We ran DFT-PBEsol on Ga substituting for Sn in SnGe5SeTe5 (P1) (1 in 4) and found that its lattice parameter along the a axis is 4.144 Å, its unit-cell parameter b is 7.235 Å, its length of lattice vector c is 11.22 Å, its average distance from the dopant site to its 6 nearest neighbors is 2.980 Å and its relative change in volume per atom is -1.454 %. We ran DFT-r2SCAN on the Zn_Al defect (4-fold site) in palladium aluminum silicide (PdAl4Si) (R-3m) (1 in 16) and found that its lattice parameter along the a axis is 4.204 Å, its length of lattice vector c is 20.48 Å, its average distance from the dopant site to its 4 nearest neighbors is 2.583 Å and its relative change in volume per atom is -0.158 %. We ran DFT-PBEsol on the Zn_Cu defect (next to 2 Co, 6 Cu and 4 Ni) in CoNiCu2 intermetallic (P2/m) (12.5% Zn) and found that its lattice parameter along the a axis is 4.313 Å, its unit-cell parameter b is 2.460 Å, its length of lattice vector c is 4.366 Å, its average distance from the dopant site to its 12 nearest neighbors is 2.496 Å and its relative change in volume per atom is 0.681 %. We ran DFT-PBEsol on scandium nickel phosphide (ScNi6P4) (P-6m2) and found that its lattice parameter along the a axis is 6.507 Å and its length of lattice vector c is 3.486 Å. We ran DFT-HSE06 on the Si_Ni defect in barium nickel oxide (BaNiO2) (Cmcm) (1 in 8) and found that its lattice parameter along the a axis is 5.771 Å, its unit-cell parameter b is 9.260 Å, its length of lattice vector c is 4.719 Å, its average distance from the dopant site to its 4 nearest neighbors is 1.732 Å and its relative change in volume per atom is 0.101 %. When the Ag_Ni defect in CuAu-type PtNi (1 in 16) is calculated with DFT-r2SCAN, the lattice parameter along the a axis is 2.717 Å, the length of lattice vector c is 3.608 Å, the average distance from the dopant site to its 12 nearest neighbors is 2.722 Å and the relative change in volume per atom is 1.571 %. When the Cd_Au defect (4-fold site) in lanthanum palladium gold germanide (La2PdAu3Ge4) (C222) (1 in 9) is calculated with DFT-PBEsol, the lattice parameter along the a axis is 6.198 Å, the unit-cell parameter b is 6.215 Å, the length of lattice vector c is 10.53 Å, the average distance from the dopant site to its 4 nearest neighbors is 2.640 Å and the relative change in volume per atom is 0.574 %. When SnSiO4 (Cmmm) is calculated with DFT-r2SCAN, the lattice parameter along the a axis is 6.254 Å, the unit-cell parameter b is 6.426 Å, the length of lattice vector c is 2.950 Å, the crystal density is 5.904 g cm⁻³, the average nearest-neighbor distance is 1.834 Å and the minimum distance between any two atoms is 1.753 Å. When KCuC2 (P42/mmc) is calculated with DFT-r2SCAN, the lattice parameter along the a axis is 4.887 Å and the length of lattice vector c is 7.544 Å. Experimentally, it has a = 4.908 Å (X-ray powder diffraction). We ran r2SCAN+D3(BJ) on the Br_Cl defect in Y2H2ClI3 (P3m1) (1 in 4) and found that its lattice parameter along the a axis is 3.933 Å, its length of lattice vector c is 14.96 Å, its average distance from the dopant site to its 6 nearest neighbors is 2.945 Å and its relative change in volume per atom is 0.880 %. When the Ag_Ru defect (next to 6 Sc and 2 Sn) in Sc2Ru3Sn intermetallic (P-3m1) (1 in 18) is calculated with DFT-r2SCAN, the lattice parameter along the a axis is 4.562 Å, the length of lattice vector c is 5.451 Å, the average distance from the dopant site to its 8 nearest neighbors is 2.858 Å and the relative change in volume per atom is 0.864 %. When BeAg2SnS4 (I-4) is calculated with DFT-HSE06, the lattice parameter along the a axis is 5.737 Å, the length of lattice vector c is 10.34 Å, the crystal density is 4.606 g cm⁻³, the average nearest-neighbor distance is 2.267 Å and the mean nearest-neighbour distance of S is 2.117 Å. We ran DFT-r2SCAN on the In_Ga defect in CuGa4Al intermetallic (I4/mcm) (6.25% In) and found that its lattice parameter along the a axis is 6.310 Å, its length of lattice vector c is 10.09 Å, its average distance from the dopant site to its 9 nearest neighbors is 2.873 Å and its relative change in volume per atom is 2.071 %. We ran DFT-HSE06 on lithium mercury indium sulfide (LiHg2InS4) (Pmn21) and found that its lattice parameter along the a axis is 8.246 Å, its unit-cell parameter b is 7.069 Å, its length of lattice vector c is 6.691 Å, its crystal density is 5.545 g cm⁻³, its average nearest-neighbor distance is 2.479 Å and its mean Li–neighbor distance (4 nearest neighbors) is 2.453 Å. We ran DFT-r2SCAN on Ca3Au4Sn intermetallic (R-3m) and found that its lattice parameter along the a axis is 5.027 Å and its length of lattice vector c is 24.77 Å. When strontium chromium oxide (Sr3Cr2O8) (R-3m) is calculated with DFT-r2SCAN, the lattice parameter along the a axis is 5.554 Å and the length of lattice vector c is 20.18 Å. As measured, it has a = 5.562, c = 20.221 Å (diffraction). We ran DFT-PBEsol on the Li_Co defect in Heusler SnCo2Mn (25% Li) and found that its lattice parameter along the a axis is 5.932 Å, its average distance from the dopant site to its 8 nearest neighbors is 2.578 Å and its relative change in volume per atom is 1.602 %. When the Ge_C defect (next to 2 Hf, 1 Mo and 3 Zr) in hafnium zirconium molybdenum carbide (HfZr2MoC4) (P-1) (1 in 16) is calculated with DFT-r2SCAN, the lattice parameter along the a axis is 3.291 Å, the unit-cell parameter b is 5.698 Å, the length of lattice vector c is 5.686 Å, the average distance from the dopant site to its 6 nearest neighbors is 2.507 Å and the relative change in volume per atom is 3.810 %. We ran DFT-r2SCAN on Ag2H2F5 (Immm) and found that its lattice parameter along the a axis is 3.480 Å, its unit-cell parameter b is 4.920 Å, its length of lattice vector c is 14.00 Å, its crystal density is 4.332 g cm⁻³, its average nearest-neighbor distance is 1.491 Å and its minimum distance between any two atoms is 1.010 Å. We ran DFT-r2SCAN on TiTaIr2Co4 intermetallic (Pmm2) and found that its lattice parameter along the a axis is 3.662 Å, its unit-cell parameter b is 3.697 Å and its length of lattice vector c is 7.404 Å. We ran DFT-r2SCAN on the Ru_Sn defect in Sn6SiO8 (I-4m2) (1 in 12) and found that its lattice parameter along the a axis is 7.255 Å, its length of lattice vector c is 10.28 Å, its average distance from the dopant site to its 2 nearest neighbors is 1.929 Å and its relative change in volume per atom is -2.706 %. We ran DFT-r2SCAN on the Te_At defect (site 1 of 4) in CdAt3 (C2) (1 in 24) and found that its lattice parameter along the a axis is 13.03 Å, its unit-cell parameter b is 7.211 Å, its length of lattice vector c is 9.053 Å, its average distance from the dopant site to its 2 nearest neighbors is 2.788 Å and its relative change in volume per atom is -2.770 %. When hafnium tantalum silicide (HfTaSi) (P4/nmm) is calculated with DFT-r2SCAN, the lattice parameter along the a axis is 3.805 Å, the length of lattice vector c is 7.339 Å, the crystal density is 12.12 g cm⁻³, the average nearest-neighbor distance is 2.718 Å and the minimum distance between any two atoms is 2.690 Å. When the Cu_Pd defect in A15 PdTi3 (1 in 8) is calculated with DFT-r2SCAN, the lattice parameter along the a axis is 5.033 Å, the average distance from the dopant site to its 12 nearest neighbors is 2.801 Å and the relative change in volume per atom is -0.464 %.